Formula & Space group & Case & Functional & Result & experiment \\
\hline
HfTiN2 & P-6m2 & - & DFT (PBEsol) & cell volume per atom 10.4 Å³/atom & - \\
SrPbTi$_{2}$O$_{6}$ & P4/mmm & +2% biaxial strain in the (001) plane, other dimensions held & r2SCAN meta-GGA & avg. NN distance r$_{NN}$ 2.142 Å; shortest Sr nearest-neighbour distance 2.776 Å; distance from Sr to its farthest first-shell neighbor 2.827 Å & - \\
zinc-blende BP & F-43m & - & DFT (PBE) & cell volume per atom 11.7 Å³/atom & volume 11.77 Å³/atom (diffraction) \\
wurtzite ZnSe & P6$_{3}$mc & - & DFT-LDA & lowest Γ-point phonon frequency excluding acoustic modes (imaginary reported as negative) 47.39 cm⁻¹ & - \\
Cs2NaInCl6 & Fm-3m & - & DFT (PBE) & shear modulus (VRH average) 10.14 GPa; aggregate Young's modulus Y (VRH) 25.69 GPa; C11 33.80 GPa; C12 10.60 GPa; C44 9.27 GPa & - \\
AlB$_{5}$N$_{6}$ & P$\bar{6}$m2 & - & HSE06 hybrid DFT & theoretical energy band gap 4.02 eV & - \\
Sr$_{4}$Cr$_{6}$WO$_{16}$ & C2 & - & PBE+U & cell volume per atom 17.9 Å³/atom & - \\
SnO & Pmn21 & -3% biaxial strain in the (010) plane & LDA (VWN) & m$_{e}$* 0.31 m0 & - \\